{"compound": "GdScO3", "space_group": "P21/m", "measured": "GdScO3 (Pnma): volume = 12.47 Å³/atom (diffraction)", "method": "rigid-ion Morse (force field)", "V/N [Å³ per atom]": 14.3}